Q: What does DFT-HSE06 give for tetragonal Na5Tm4Si4O16F (I-4) (remark: 4f levels left out)?
A: The calculated E_g^dir is 6.89 eV and the calculated band gap in the presence of spin-orbit coupling is 6.83 eV.

Task: estimate the HSEsol result for monoclinic PbTi2O6 (C2/m).
Answer: calculated E_g^dir 2.73 eV, calculated density 6.32 g/cm^3 and formation energy with respect to competing phases 26 meV/atom

Task: estimate the DFT-HSE06 result for orthorhombic Cu2CdSnTe2S2 (Fmm2).
Answer: calculated E_g^dir 0.56 eV

Q: What does DFT-HSE06 give for rhombohedral NaInSe2 (R-3m)?
A: The calculated E_g^dir is 2.12 eV.

Task: estimate the DFT-HSE06 result for Ba2OTe (P4/nmm).
Answer: calculated E_g^dir 2.61 eV and calculated band gap in the presence of spin-orbit coupling 2.37 eV
Measurements on it find a band gap of 2.93 eV (single crystal, optical absorption edge) and an optical gap of 3.0 eV (approximate value).

Task: estimate the DFT-HSE06 result for monoclinic Cu2CdSiTeS3 (Cm).
Answer: calculated E_g^dir 1.80 eV

Task: estimate the DFT-HSE06 result for monoclinic potassium cyanamide (C2/m).
Answer: calculated E_g^dir 4.46 eV, calculated density 2.15 g/cm^3 and formation energy with respect to competing phases -172 meV/atom

Q: What does DFT-HSE06 give for monoclinic KVO2(TeO4)·H2O (P2_1/c)?
A: The calculated E_g^dir is 4.26 eV, the calculated density is 3.39 g/cm^3 and the formation energy with respect to competing phases is 106 meV/atom.